[DFT (LDA)] TiSiN2O [#1], neutral Si_Ti defect, 30-atom cell: mean radial shift ⟨Δr⟩ of the defect's first neighbours (negative if inward) = -0.149 Å, maximum host-atom displacement = 0.239 Å
[DFT-r2SCAN] GeSc2SeTe3 [#44], (010) face, 8.6 Å film: calculated lowest direct bandgap = 0.699 eV
[DFT-r2SCAN] glaserite-type NaK3Se2O8, Te_Se defect, 1 in 6: a-axis length = 5.876 Å, c = 7.515 Å, mean dopant-site bond length (CN = 4) = 1.814 Å, change in average atomic volume = 1.742 %
[DFT-PBEsol] PtCoSi4 [#123], Cu_Co defect, 1 in 4: a-axis length = 3.878 Å, c = 5.721 Å, mean dopant-site bond length (CN = 8) = 2.421 Å, change in average atomic volume = 1.940 %
[DFT-PBE] Fe4ZrBaP4 [#12]: cell volume per atom = 14.9 Å³ per atom
[DFT-PBE] MgO [F-43m]: total (electronic + ionic) dielectric constant = 6.0 [expt.: MgO (periclase, Fm-3m): static permittivity = 9.8]
[DFT-PBE] PdInSn2 [P-3m1], (11-20) surface, 4.5 Å film (remark: doubtful: it includes the strain energy of another functional's geometry): surface energy γ = 0.58 J m⁻²
[PET-OMat-S (machine-learned potential)] AlGaIn2As4 [#82], Si_Al defect, 1 in 4: substitution energy E_sub = 1.10 eV
[HSEsol] W3MoS8 [Imm2] (remark: doubtful: the step to a band edge, which was taken from another method's bands, may not hold here): calculated largest E_g near the Fermi energy = 1.454 eV, calculated HOMO-LUMO gap = 1.454 eV [expt.: Mo0.25W0.75S2 (alloy, P63/mmc): optical gap = 1.9 eV (1 layer, reflectance contrast at room temperature)]
[DFT-PBE] scheelite-type lutetium vanadate, neutral Va_O defect, 24-atom cell: calculated largest E_g near the Fermi energy = 1.784 eV, calculated HOMO-LUMO gap = 0.000 eV [expt.: undoped LuVO4 (I41/amd): band gap = 3.8 eV (single crystal)]
[DFT-r2SCAN] In2NP [#156], (11-20) face, 7.8 Å film: ionisation energy = 5.40 eV
[DFT-PBEsol] Zn2CuIrLu4 [#166]: cell volume per atom = 19.2 Å³ per atom